Computed values

crystal & symmetry & case & method & remark & result & lab value \\
\hline
TiNbN₂ & I4₁/amd, tetragonal & - & r2SCAN & - & DOS within ~0.2 eV of E_F 0.446 states/eV per atom & - \\
Ga₃NO₃ & P6₃/m, hexagonal & +0.5% biaxial strain parallel to (0001) & GFN1-xTB (tight binding) & - & E_strain 0.421 meV/atom; average in-plane stress (tensile positive) 0.939 GPa & - \\
ordered GeS₀.₂₅Se₀.₅Te₀.₂₅ & Pm, monoclinic & - & r2SCAN+rVV10 & - & V/N 24.3 Å^3/atom & - \\
B20 NiSi & P213 & - & PBE & - & V/N 11.5 Å^3/atom & NiSi (Pnma): volume = 12.09 Å³/atom (diffraction) \\
ordered PbCdS₁.₇₅Se₀.₂₅ & Cm, monoclinic & uniaxial strain ∥ [001]: -1.2% & PBEsol & - & unit cell dimension a 16.83 angstrom; lattice parameter b 8.777 angstrom; cell parameter along the c axis 6.088 angstrom; theoretical density 5.841 g/cc; mean distance to the closest neighbouring atom 2.620 angstrom; shortest Pb nearest-neighbour distance 2.809 angstrom & - \\
Sr2ZrTiO6 & Fm-3m & - & PBEsol & - & V/N 12.9 Å^3/atom & - \\
Zr₃TiSiAl₃ & Pm, monoclinic & - & PET-OMat-S (machine-learned potential) & - & enthalpy of formation -0.45 eV per atom & - \\
InCu7O4 & P2/m & +3% biaxial strain in the (100) plane, other dimensions held & MACE-MPA-0 (machine-learned potential) & - & E_strain 10.35 meV/atom; average in-plane stress (tensile positive) 3.575 GPa & - \\
zincblende CdTe & F4̄3m, cubic & uniaxial strain ∥ [111]: -0.5% & GW (G0W0 from PBE) & - & theoretical energy band gap 1.45 eV & unstrained CdTe (F-43m): band gap = 1.44 eV \\
TiCo & Pm3̄m, cubic & -1.5% biaxial strain parallel to (001) & LDA & not the ground state; doubtful & magnetic moment 0.00 μB per atom & - \\
ordered Ba₀.₅Sr₀.₅TiO₃ & Fm3̄m, cubic & uniaxial strain ∥ [110]: +1% & PBE & - & theoretical direct gap E_g,dir 1.754 eV & Ba0.5Sr0.5TiO3 (alloy, Pm-3m): smallest direct gap = 3.96 eV (film, optical transmittance) \\
Hf3TiO8 & Pm-3m & - & LDA & - & hole effective mass m_h* harmonically averaged over directions 0.678 m₀ & - \\